Within r2SCAN, Ag2ScF5 (Immm, orthorhombic) (at 3 GPa) is found to have a calculated E_gap of 2.0 eV.

Within HSE06, NaGeP (P6_3mc, hexagonal) is found to have a calculated E_gap of 1.2 eV.

Measurements on unstrained FeAl (Pm-3m) find a band gap of 0 eV (metallic, no gap). Within PBEsol, iron monoaluminide (Imma, orthorhombic) (+3% biaxial strain in the (001) plane, other dimensions held) is found to have a calculated E_gap of 0.0 eV.

ordered Hg0.5Zn0.5Se (Cm, monoclinic) (at 2 GPa) was studied in MN12-SX, where its calculated E_gap equals 0.9 eV.

Within r2SCAN, Hf3ZnAl3Si2 (P-62m, hexagonal) is found to have a calculated E_gap of 0.0 eV.

ZnNbF6 (P312, trigonal) (+2.4% biaxial strain in the (0001) plane) was studied in OFR2, where its calculated E_gap equals 0.0 eV.

ordered Mg0.25Cd0.75S (Pmm2, orthorhombic) was studied in LDA+SOC, where its calculated E_gap equals 1.3 eV.

Experiment gives AgLa (Pm-3m) a band gap of 0 eV (a metal, no gap). Within HSE03, AgLa (Pm-3m) is found to have a calculated E_gap of 0.0 eV.

Within r2SCANh, MgAlNS (P4/mmm, tetragonal) is found to have a calculated E_gap of 1.3 eV.

Rb2PdH6 (Fm-3m, cubic) (at 3 GPa) was studied in HSE06, where its calculated E_gap equals 4.3 eV.

Al2TeSe4 (I4/m, tetragonal) was studied in evGW0@r2SCAN, where its calculated E_gap equals 2.7 eV.

NaHf2N3 (P-3m1, trigonal) was studied in PBEsol, where its calculated E_gap equals 1.8 eV.

Within HSE06, Mg3Y2Lu (P4/mmm, tetragonal) is found to have a calculated E_gap of 0.0 eV.

TiNb2Ga (P4_2/mmc, tetragonal) (on the lattice of TiNb2Sn) was studied in r2SCAN, where its calculated E_gap equals 0.0 eV.

Within SOGGA11-X, ordered Cd0.75Hg0.25S0.25Te0.75 (P3m1, trigonal) (-1% uniaxial strain along [11-20]) is found to have a calculated E_gap of 2.1 eV.

Within PBEsol+DMFT, Mg2CoAl3 (P6_3/mmc, hexagonal) is found to have a calculated E_gap of 0.0 eV.

Within LDA, NbNiPt (C2/c, monoclinic) is found to have a calculated E_gap of 0.0 eV.

Within r2SCAN, ScAuS2 (R-3m, rhombohedral) is found to have a calculated E_gap of 1.4 eV.

Within LDA (VWN), MgRuGa (Pmmm, orthorhombic) (+1.6% biaxial strain in the (100) plane) is found to have a calculated E_gap of 0.0 eV.

VTiGe (P-62m, hexagonal) was studied in HISS, where its calculated E_gap equals 0.0 eV.

FeLa2TiO6 (P2_1/c, monoclinic) was studied in PBEsol, where its calculated E_gap equals 0.0 eV.

Ta2Sn2S7Se (P3m1) (-0.75% uniaxial strain along [11-20]) was studied in rVV10, where its calculated E_gap equals 0.0 eV.

Within GW (G₀W₀@PBEsol), AlBN2 (R3m, rhombohedral) (+2.25% shear strain between [1-100] and [0001]) is found to have a calculated E_gap of 4.0 eV.

Within r2SCAN, Ag3PoF (Pm-3m) is found to have a calculated E_gap of 0.0 eV.